We ran PBE0 on barium lithium sulfide (BaLi₂S₂) in No. 164 and found that its calculated min. direct gap is 4.798 eV.

When rock salt GeS is calculated with DFT-HSE06 (remark: doubtful: the gap is so narrow that the bands may be crossed or inverted), the calculated min. direct gap is 0.093 eV. Measurements on GeS (Pnma) find a smallest direct gap of 1.59 eV (single crystal, 295 K, photoreflectance).

We ran PBE0@PBE on GeSi₂ in No. 74 (at 4.5 GPa) and found that its calculated min. direct gap is 2.116 eV.

We ran r²SCAN+D3(BJ)-ATM on Ca4GeN4 in P21/c (+3% biaxial strain in the (010) plane) and found that its calculated min. direct gap is 1.744 eV.